PBE gives gamma′-Fe4C (Pm-3m, #221) (treated as non-magnetic) a lattice parameter along the a axis of 3.696 angstrom, a mass density of 7.739 g cm⁻³ and an avg. NN distance r_NN of 2.001 angstrom. PET-OMat-S (machine-learned potential) predicts that cubic Laves phase YAl2 (remark: without LO-TO splitting) has a highest-frequency Γ mode without LO–TO splitting of 383 1/cm. PBE+D3(BJ) gives W3MoS8 (P-6m2) a ΔH_f of -0.98 eV/atom. PBEsol predicts that monoclinic ordered Mg0.5Zn0.5SiN2 (Pc, #7) (at p = 10 GPa) has a lattice parameter along the a axis of 4.933 angstrom, a b-axis lattice constant of 5.168 angstrom, a c of 7.959 angstrom, a mass density of 4.203 g cm⁻³, an avg. NN distance r_NN of 1.795 angstrom and a minimum distance from N to its nearest neighbors of 1.717 angstrom. PBEsol predicts that tetragonal ordered Hf0.75Zr0.25O2 (I-42m, #121) (uniaxial strain ∥ [001]: -3%) (remark: doubtful) has a m_h* (harmonic average over directions) of 1.465 m_e. PW91 gives orthorhombic ordered In0.5Al0.5P0.5As0.5 (Pmm2, #25) ((001) biaxial strain, ε = -1.5%) a total energy per atom referenced to zero strain of 3.662 meV per atom and an average in-plane stress (tensile positive) of -1.521 GPa. rSCAN predicts that cubic SrHfO3 (at p = 4.5 GPa) has a calculated direct band gap of 4.684 eV. In experiments on SrHfO3 (Pnma), the band gap is 6.1 eV (film, spectroscopic ellipsometry). PBEsol gives monoclinic ScIn4GaN6 (C2/m, #12) a minimum distance from In to its nearest neighbors of 2.281 angstrom and a longest In–X distance (X = first-shell neighbor) of 2.361 angstrom. PBEsol gives monoclinic Ti3Co2Al2 (C2/m, #12) (+1.5% biaxial strain in (001), no Poisson relaxation) a mean density of states in a window of roughly ±0.2 eV centred on E_F of 0.927 states/eV per atom, a total energy per atom referenced to zero strain of 6.482 meV per atom and an average in-plane stress (tensile positive) of 4.742 GPa. PBEsol gives tetragonal AuReO4 (I41/a, #88) (remark: doubtful: it relaxed to a cell whose proportions differ from the given one's by over 8%) a ΔH_f of -1.05 eV/atom. PET-OMat-S (machine-learned potential) gives Li2PdIn (F-43m) (+1% uniaxial strain along [111]) a total energy per atom referenced to zero strain of 0.449 meV per atom and a uniaxial stress (tension positive) of 0.841 GPa. PET-OMAD-S (machine-learned potential) predicts that AuSn3 (Pm-3m) has a ΔH_f of 0.02 eV/atom. PBE gives AlBN2 (R3m) (+1% biaxial strain in the (0001) plane) a total energy per atom referenced to zero strain of 2.707 meV per atom and an average in-plane stress (tensile positive) of 5.330 GPa. PBE gives monoclinic TaW3Ge2Si6 (Cm, #8) a mean density of states in a window of roughly ±0.4 eV centred on E_F of 0.243 states/eV per atom. PET-MAD-S 1.6 (machine-learned potential) predicts that orthorhombic TiNbO4 (Cmmm, #65) has a volume per atom of 11.1 A^3/atom. PBE gives rhombohedral TiCoNiSi3 (R3m, #160) ((0001) biaxial strain, ε = -1%) a volume per atom of 13.7 A^3/atom. TPSS gives TiZrSe4 (R-3m) (at 10 GPa) a mean density of states in a window of roughly ±0.4 eV centred on E_F of 0.495 states/eV per atom. PBE predicts that tetragonal Fe2IrPd (P4/mmm, #123) ((001) biaxial strain, ε = +0.8%) has a volume per atom of 13.7 A^3/atom. PET-OMat-S+D3(BJ) (machine-learned potential) gives trigonal ordered AlTe0.5Se0.25S0.25 (P3m1, #156) a ΔH_f of -0.47 eV/atom. PBE predicts that tetragonal BaSnNb2O6 (P4/mmm, #123) ((001) biaxial strain, ε = -3%) has a mean density of states in a window of roughly ±0.2 eV centred on E_F of 0.302 states/eV per atom. r²SCAN predicts that triclinic AgCu2NiF7 (P-1, #2) has a maximum local spin moment of 1.750 Bohr magnetons. PBEsol gives cubic Rb2SiF6 (Fm-3m, #225) (uniaxial strain ∥ [111]: +0.5%) a volume per atom of 16.5 A^3/atom. PBE predicts that cubic CaHF (F-43m, #216) has a calculated electronic band gap of 4.73 eV. PBE0@PBE gives trigonal Na2SO (P31m, #157) ((0001) biaxial strain, ε = +1%) a calculated direct band gap of 3.651 eV. PET-MAD-S 1.6 (machine-learned potential) gives Si2GeSn (P-4m2) (+0.5% biaxial strain in the (110) plane) a frequency of the lowest Γ-point optical mode (negative values denote imaginary frequencies) of 87.77 1/cm. PBE gives trigonal NiPtAsI (P3m1, #156) (same cell size and shape as PdPtAsI) a calculated electronic band gap of 0.00 eV. optB86b-vdW gives orthorhombic Nb8N5 (Cmmm, #65) (remark: doubtful: it includes the strain energy of another functional's geometry) a ΔH_f of -1.09 eV/atom. PBE+D3(BJ) gives GaNbSe4 (P2/m) (+0.8% biaxial strain in the (100) plane) a lattice parameter along the a axis of 5.753 angstrom, a b-axis lattice constant of 3.534 angstrom, a c of 6.565 angstrom, a mass density of 5.956 g cm⁻³, an avg. NN distance r_NN of 2.561 angstrom and a minimum distance from Ga to its nearest neighbors of 2.537 angstrom. GFN1-xTB (tight binding) gives rhombohedral ordered InP0.4As0.6 (R3m, #160) a G_VRH of 17.36 GPa, a Young's modulus E in the Hill approximation of 47.40 GPa, a C11 of 85.75 GPa, a C12 of 47.48 GPa, a C13 of 42.30 GPa and a C33 of 91.39 GPa. PBE gives HfZrTi2S8 (Cmm2) (+2% biaxial strain in the (001) plane, other dimensions held) a m_h* (harmonic average over directions) of 0.288 m_e, a total energy per atom referenced to zero strain of 8.288 meV per atom and an average in-plane stress (tensile positive) of 3.064 GPa. PET-OMAD-S (machine-learned potential) predicts that hexagonal ordered Ta0.5Nb0.5N (P-6, #174) has a B_0 of 286 GPa. r2SCANh gives rhombohedral ordered Al0.5InGa0.5O3 (R3, #146) (same cell size and shape as ScIn2GaO6) a calculated direct band gap of 2.943 eV.